Computed values

r2SCAN+rVV10 run on hexagonal YAlO3 (P63/mmc) finished: volume = 12 Å³ per atom [observed: volume = 12.34 Å³/atom (diffraction)]
r2SCAN run on K2CdO2 (Pbcn, orthorhombic) finished: density = 3.88 g/cm³, energy above competing phases = -22 meV/atom, cohesive energy = 2.99 eV/atom